Calculated properties

1. tetragonal Ni$_4$AgCuSn$_2$ in P4/mmm: DFT-PBE (remark: doubtful) lattice constant a 4.221 Å, lattice constant c 6.357 Å
2. tetragonal GeO$_2$: DFT-PBEsol lattice constant a 4.435 Å, lattice constant c 2.893 Å, density 6.105 g/cm³, mean distance to the nearest neighbour 1.890 Å, mean distance from Ge to its 6 nearest neighbours 1.900 Å [expt.: a = 4.396 Å (298 K, X-ray powder diffraction), density 6.239 g/cm³ (α, tetragonal, 293 K)]
3. TaMoCo4 in F-43m, Au substituting for Co, 1 in 16: DFT-PBEsol lattice constant a 6.644 Å, mean distance from the doped site to its 6 nearest neighbours 2.454 Å, change in volume per atom 2.958 %
4. rhombohedral Li$_4$NiHg$_2$Sn in R3m, $\mathrm{Cu_{Ni}}$ center, 1 in 4: DFT-PBEsol lattice constant a 4.470 Å, lattice constant c 22.46 Å, mean distance from the doped site to its 8 nearest neighbours 2.699 Å, change in volume per atom 0.684 %
5. monoclinic IrPt$_3$Si$_4$ in Pm: DFT-r2SCAN lattice constant a 5.512 Å, lattice constant b 3.589 Å, lattice constant c 5.986 Å, β of the conventional cell 90.37 °
6. monoclinic TiV$_3$O$_8$ in P2/m, $\mathrm{Sc_{V}}$ center (site 2 of 2), 16.7% Sc: DFT-PBEsol lattice constant a 4.583 Å, lattice constant b 2.906 Å, lattice constant c 9.190 Å, mean distance from the doped site to its 6 nearest neighbours 2.065 Å, change in volume per atom 3.902 %
7. rhombohedral SnGeSeTe in R3m: DFT-PBEsol lattice constant a 4.175 Å, lattice constant c 20.85 Å, density 6.301 g/cm³, mean distance to the nearest neighbour 2.852 Å, shortest distance between two atoms 2.851 Å
8. monoclinic Na$_2$AgIn$_3$S$_6$ in C2/m, $\mathrm{P_{S}}$ center (site 2 of 2), 1 in 18: DFT-PBEsol lattice constant a 6.564 Å, lattice constant b 11.37 Å, lattice constant c 6.841 Å, mean distance from the doped site to its 6 nearest neighbours 2.714 Å, change in volume per atom 0.145 %
9. BiSbSe$_3$, sheet: DFT-PBEsol lattice constant a 4.045 Å, lattice constant b 7.028 Å, height between the outermost atoms 6.927 Å
10. rhombohedral ordered Si$_{0.5}$Ge$_{0.125}$Sn$_{0.375}$ in R3m, $\mathrm{Al_{Si}}$ center (site 3 of 4), 6.25% Al: DFT-PBEsol lattice constant a 4.157 Å, lattice constant c 41.14 Å, mean distance from the doped site to its 4 nearest neighbours 2.610 Å, change in volume per atom 0.487 %
11. InGaSe2, sheet: DFT-PBEsol lattice constant a 3.865 Å, height between the outermost atoms 5.092 Å
12. hexagonal ordered W$_{0.75}$Mo$_{0.25}$N in P$\bar{6}$m2, $\mathrm{O_{N}}$ center (next to 6 W), 1 in 12: DFT-r2SCAN lattice constant a 5.715 Å, lattice constant c 2.921 Å, mean distance from the doped site to its 6 nearest neighbours 2.317 Å, change in volume per atom 0.957 %